Computed values

Compound	Symmetry	experiment	Theory	Remark	Result
Ba4FeO12SrTa2	C2/m, monoclinic	-	r²SCAN+U	-	maximum local magnetic moment 3.38 μ_B; μ_0M_s 0.00 T; ferromagnetic stabilization energy relative to the lowest competing magnetic order -3 meV per magnetic atom
RbMnP	P4/nmm	ordered moment = 3.87 μB (powder, for Mn, 12.5 K, neutron diffraction)	r²SCAN+rVV10	-	maximum local magnetic moment 3.91 μ_B; μ_0M_s 0.00 T; ferromagnetic stabilization energy relative to the lowest competing magnetic order -440 meV per magnetic atom
K2V3O8	P4bm	ordered moment = 0.72 μB (single crystal, for V, 1.6 K, single-crystal neutron diffraction)	HSE06	the magnetic order is undecided	maximum local magnetic moment 0.67 μ_B; μ_0M_s 0.05 T; ferromagnetic stabilization energy relative to the lowest competing magnetic order 0.0 meV per magnetic atom
BiFe2GdO6	Pmc21, orthorhombic	-	r2SCAN	the magnetic order is undecided	maximum local magnetic moment 6.86 μ_B; μ_0M_s 0.00 T; ferromagnetic stabilization energy relative to the lowest competing magnetic order -183 meV per magnetic atom
CoRuPS	Pmn21	-	r2SCAN	-	maximum local magnetic moment 1.31 μ_B; μ_0M_s 0.00 T; Fermi-level spin polarization magnitude 0.00 %; ferromagnetic stabilization energy relative to the lowest competing magnetic order -107 meV per magnetic atom
K3Na3Ni4O8	P1	-	r²SCAN+U	the magnetic order is undecided	maximum local magnetic moment 0.77 μ_B; μ_0M_s 0.09 T; ferromagnetic stabilization energy relative to the lowest competing magnetic order -0.1 meV per magnetic atom
As2CoFe	Pmn21, orthorhombic	-	r2SCAN	the magnetic order is undecided	maximum local magnetic moment 1.57 μ_B; μ_0M_s 0.21 T; Fermi-level spin polarization magnitude 82 %; ferromagnetic stabilization energy relative to the lowest competing magnetic order 2 meV per magnetic atom
Ni3Pt	P63/mmc	Ni0.75Pt0.25 (alloy): saturation moment per atom = 0.44 μB	r2SCAN	-	maximum local magnetic moment 0.90 μ_B; μ_0M_s 0.70 T; Fermi-level spin polarization magnitude 66 %; ferromagnetic stabilization energy relative to the lowest competing magnetic order 48 meV per magnetic atom
F4Gd4LaO8Te2Y3	P4mm, tetragonal	-	r2SCAN	-	maximum local magnetic moment 6.86 μ_B; ferromagnetic stabilization energy relative to the lowest competing magnetic order -2 meV per magnetic atom
Bi2Fe4O9	Pbam	ordered moment = 3.52 μB (single crystal, for Fe, 15 K, single-crystal neutron diffraction)	r²SCAN+U	-	maximum local magnetic moment 3.95 μ_B; μ_0M_s 0.00 T; ferromagnetic stabilization energy relative to the lowest competing magnetic order -190.9 meV per magnetic atom
BaMo3S6	Amm2, orthorhombic	-	r2SCAN	the magnetic order is undecided	maximum local magnetic moment 0.49 μ_B; μ_0M_s 0.10 T
FePd	P4/nmm	FePd (CuAuI type, P4/mmm): ordered moment = 2.85 μB (for Fe); FePd (L1_0, P4/mmm): saturation magnetisation = 1.382 T (298 K)	r2SCAN	-	maximum local magnetic moment 3.19 μ_B; μ_0M_s 1.44 T; Fermi-level spin polarization magnitude 61 %; ferromagnetic stabilization energy relative to the lowest competing magnetic order 7 meV per magnetic atom
Ba2O9V3	P21, monoclinic	-	r²SCAN+U	-	maximum local magnetic moment 0.72 μ_B; μ_0M_s 0.00 T; ferromagnetic stabilization energy relative to the lowest competing magnetic order -2 meV per magnetic atom
Cr3KS3	Fmmm, orthorhombic	-	r2SCAN	-	maximum local magnetic moment 2.97 μ_B; μ_0M_s 0.00 T; Fermi-level spin polarization magnitude 0.00 %; ferromagnetic stabilization energy relative to the lowest competing magnetic order -425 meV per magnetic atom
CrMgS4Sc	Imma, orthorhombic	-	r2SCAN	-	maximum local magnetic moment 2.79 μ_B; μ_0M_s 0.00 T; ferromagnetic stabilization energy relative to the lowest competing magnetic order -5 meV per magnetic atom
Cr3Mo8N12	P-31m, trigonal	-	r2SCAN	-	maximum local magnetic moment 1.88 μ_B; μ_0M_s 0.00 T; Fermi-level spin polarization magnitude 0.00 %; ferromagnetic stabilization energy relative to the lowest competing magnetic order -5 meV per magnetic atom